First-principles data

crystal; symmetry; case; functional; remark; mean atomic volume [Å³/atom]; experiment
Al3InS6; Cm, #8; +1% biaxial strain in the (001) plane; r2SCAN meta-GGA; -; 26.0; -
Sc2Au3Zn; P-3m1, #164; -; HSE06 hybrid DFT; -; 18.3; -
gamma-germanium telluride; -; -; rVV10; doubtful: a label or description may not fit the structure that was computed; 29.1; GeTe (Fm-3m): volume 27.16 Å³/atom (diffraction)
AgCa2GaSe4; I-42m, #121; -; DFT (PBEsol); -; 29.1; -
cubic calcium titanate; Pm-3m, #221; -; HISS; -; 11.2; CaTiO3 (Pnma): volume 11.18 Å³/atom (diffraction)
Pt8Cu; I4/mmm, #139; -; r²SCAN+D3(BJ)-ATM+SOC; -; 14.8; -
Ag2HgGeSSe3; Cm, #8; -; PET-OMat-S (machine-learned potential); -; 26.5; -
Y2Sc2AlN5; R3m; -; PET-OMat-S (machine-learned potential); -; 12.2; -
SrMgAg2Zn2; P-3m1, #164; -; DFT (PBEsol); -; 21.0; -
Ti2Nb2SeS; Imma, #74; -; optB88-vdW; -; 18.3; -
InAl3As2Sb2; R3m, #160; -; optB88-vdW; -; 28.2; -
WNi3Ga2; P4/mmm, #123; -; r2SCAN meta-GGA; -; 12.3; -
sodium gallate (NaGaO2); I-42d, #122; -3% biaxial strain in the (100) plane; DFT-LDA; -; 11.9; unstrained NaGaO2 (Pna21): volume 13.12 Å³/atom (diffraction)
GaBiSe; P21/m; -; rVV10; -; 30.6; -
MgRh2NiC; P4/mmm, #123; -0.8% biaxial strain in the (110) plane; DFT-LDA; -; 11.9; -
Ag; Fm-3m; +1% uniaxial strain along [110]; r2SCAN meta-GGA; -; 17.3; unstrained Ag (Fm-3m): volume 17.06 Å³/atom (diffraction)
NaTl2AlF6; Fm-3m, #225; -; BLYP; -; 15.8; -
HgMg4STe4; R3m, #160; -; r²SCAN+D3(BJ); -; 31.2; -
GeAsSe; Pnna, #52; +1.5% uniaxial strain along [010]; rVV10; -; 26.8; unstrained GeAsSe (Pnna): volume 24.94 Å³/atom (diffraction)
FrRuCl2F4; P-1, #2; -; MS-PBEl; not the ground state; 26.6; -
cubic boron arsenide; F-43m, #216; +1% uniaxial strain along [001]; r2SCAN meta-GGA; -; 13.8; unstrained BAs (F-43m): volume 13.63 Å³/atom (diffraction)
HfSnSe4; C2/m; -; HSE06+D3(BJ); -; 24.2; -
TiNi5; Cmmm, #65; -1% uniaxial strain along [001]; HSE06 hybrid DFT; -; 11.0; -
bcc tungsten; -; -; optB86b-vdW; -; 15.8; volume 15.85 Å³/atom (diffraction)